Simulation summary

| Formula | Symmetry | Case | Theory | Remark | Result | experiment |
|---|---|---|---|---|---|---|
| MgGa$_{2}$Se$_{4}$ | P$\bar{4}$2m | - | PET-OMAD-S (machine-learned potential) | - | VRH shear modulus G 19.64 GPa; Young's modulus E in the Hill approximation 50.61 GPa; C$_{11}$ 61.45 GPa; C$_{12}$ 43.03 GPa; C$_{13}$ 26.35 GPa; C$_{33}$ 51.70 GPa | - |
| Ta$_{4}$AgPd$_{5}$ | Cmmm | - | DFT (r2SCAN) | - | calculated electronic band gap 0.00 eV | - |
| ordered In$_{0.5}$Ga$_{0.5}$Se | P3m1 | external pressure of 1 GPa | r2SCAN+D3(BJ) | - | lowest zone-centre optic mode frequency (negative when imaginary) 22.09 cm^-1 | - |
| LiIrO$_{2}$ | R$\bar{3}$m | - | r2SCAN+D3(BJ) | - | formation energy per atom -1.21 eV/atom | - |
| Ag$_{2}$AuSbTe$_{4}$ | I$\bar{4}$2m | - | DFT (r2SCAN) | - | theoretical density 6.613 g/cm3; average nearest-neighbor distance 2.754 Å; cell parameter a 6.404 Å; lattice constant c 12.80 Å; mean Au-site bond distance (CN = 4) 2.736 Å | - |
| MgY$_{3}$C | Pm$\bar{3}$m | uniaxially strained by +3% along [110] | DFT (r2SCAN) | without LO-TO splitting | highest optical phonon frequency at Γ 319 cm^-1 | - |
| BeGePAs | Cc | - | DFT (PBEsol) | doubtful | average ε$_{∞}$ 11.88; static refractive index n(0) averaged over directions 3.446 | - |
| Mg$_{6}$RuIn$_{2}$ | P$\bar{6}$2m | - | DFT (PBEsol) | - | C$_{33}$ 61.99 GPa; C$_{44}$ 20.36 GPa; polycrystalline Poisson's ratio ν (Hill average) 0.297; longitudinal sound speed in the polycrystalline material 4.314 km s⁻¹; v$_{t}$ (polycrystal) 2.319 km s⁻¹; Θ$_{D}$ (elastic) 281.1 K | - |
| ordered Cs$_{0.25}$Rb$_{0.75}$Te | Pm | - | DFT (PBEsol) | - | bulk modulus 15 GPa | - |
| Li$_{2}$PbGeSe$_{4}$ | I$\bar{4}$2m | - | DFT-LDA | - | formation energy per atom -0.73 eV/atom | - |
| alpha-quartz GeO$_{2}$ | P3$_{1}$21 | - | DFT-LDA | - | volume 12.8 Å³/atom | volume 13.54 Å³/atom (298 K, diffraction) |
| NaLiZn2I6 | Cm | - | r2SCAN+D3(BJ) | - | formation energy per atom -1.17 eV/atom | - |
| Al$_{4}$P$_{2}$BiSb | P$\bar{4}$m2 | - | HISS | - | calculated electronic band gap 1.09 eV | - |
| CaGe | Cmcm | - | hybrid DFT (HSE06) | - | calculated electronic band gap 0.00 eV | - |
| Cr$_{2}$Mn$_{3}$Al | P4/mmm | (001) in-plane biaxial strain of +1.5% | MACE-MPA-0 (machine-learned potential) | without LO-TO splitting | highest optical phonon frequency at Γ 266 cm^-1 | - |
| Na$_{2}$Li$_{4}$PSb | Pmm2 | - | DFT (PBEsol) | doubtful | average ε$_{∞}$ 7.941; static refractive index n(0) averaged over directions 2.818 | - |
| SrSF | C2/m | - | HSEsol+SOC | - | v$_{t}$ (polycrystal) 2.679 km s⁻¹; Θ$_{D}$ (elastic) 332.8 K | - |
| Ga$_{3}$AlAs$_{2}$Sb$_{2}$ | P3m1 | - | DFT-LDA | without LO-TO splitting | highest optical phonon frequency at Γ 355 cm^-1 | - |
| RbKLiAs | P21/m | - | DFT (PBEsol) | - | VRH shear modulus G 8.54 GPa; Young's modulus E in the Hill approximation 21.86 GPa; polycrystalline Poisson's ratio ν (Hill average) 0.280; longitudinal sound speed in the polycrystalline material 3.187 km s⁻¹; v$_{t}$ (polycrystal) 1.763 km s⁻¹ | - |
| LiNbO3-type MgTiO3 | R3c | - | PET-OMAD-S+D3(BJ) (machine-learned potential) | - | C$_{44}$ 78.36 GPa; polycrystalline Poisson's ratio ν (Hill average) 0.296; longitudinal sound speed in the polycrystalline material 8.518 km s⁻¹; v$_{t}$ (polycrystal) 4.588 km s⁻¹; Θ$_{D}$ (elastic) 709.7 K | MgTiO3 (R-3): Debye temperature 687 K (from elastic constants, from the density and sound velocities measured by Liebermann); MgTiO3 (ilmenite structure, R-3): longitudinal speed of sound 8.38 km/s (polycrystal), transverse speed of sound 4.49 km/s (polycrystal) |
| InAl$_{5}$As$_{3}$Sb$_{3}$ | P3m1 | (11$\bar{2}$0) in-plane biaxial strain of -1% | DFT (r2SCAN) | without LO-TO splitting | highest optical phonon frequency at Γ 379 cm^-1 | - |
| ordered Ga$_{0.25}$Al$_{0.75}$Bi | P$\bar{4}$m2 | - | AM05 | - | calculated electronic band gap 0.00 eV | - |
| HfZr$_{3}$N | Pm$\bar{3}$m | - | DFT (PBEsol) | - | bulk modulus 147 GPa | - |
| LuAgO$_{2}$ | P6$_{3}$/mmc | - | DFT (r2SCAN) | - | volume 15.6 Å³/atom | - |
| ZnPSe$_{3}$ | R$\bar{3}$ | - | HSE06+D3 | - | theoretical density 4.772 g/cm3; average nearest-neighbor distance 2.281 Å; cell parameter a 6.272 Å; lattice constant c 20.42 Å; avg. NN distance (Se) 2.183 Å | a = 6.287, c = 19.934 Å (295 K, powder X-ray diffraction) |
| ordered Hf$_{0.5}$Ti$_{0.5}$B$_{2}$ | P6/mmm | - | PET-OMAD-S (machine-learned potential) | - | formation energy per atom -1.08 eV/atom | - |
| SiBr$_{4}$ | I$\bar{4}$2m | external pressure of 2 GPa | r2SCAN+rVV10 | - | calculated electronic band gap 4.30 eV | - |
| In$_{5}$Ga$_{2}$As$_{3}$Bi$_{4}$ | R3m | - | r2SCAN+SOC | doubtful: it includes the strain energy of another functional's geometry | formation energy per atom -0.13 eV/atom | - |
| CuZn$_{2}$Al | I$\bar{4}$m2 | - | DFT (PBEsol) | - | ρ(300 K) 5.9 μΩ·cm | - |
| Cd$_{2}$HgO$_{3}$ | R$\bar{3}$m | - | DFT-LDA | - | volume 14.6 Å³/atom | - |
| Sc$_{2}$ZnIn | Fm$\bar{3}$m | - | SevenNet-0 (machine-learned potential) | without LO-TO splitting | highest optical phonon frequency at Γ 145 cm^-1 | - |
| YAP (YAlO$_{3}$) | - | external pressure of 6 GPa | DFT (r2SCAN) | - | lowest zone-centre optic mode frequency (negative when imaginary) 136.2 cm^-1; average ε$_{∞}$ 3.850; static refractive index n(0) averaged over directions 1.962 | YAlO3 (Pnma) at ambient pressure: refractive index 1.95; YAlO3 (orthorhombic distorted perovskite (Pbnm), Pnma) at ambient pressure: electronic permittivity 3.677 (single crystal, along a, 300 K, spectroscopic ellipsometry) |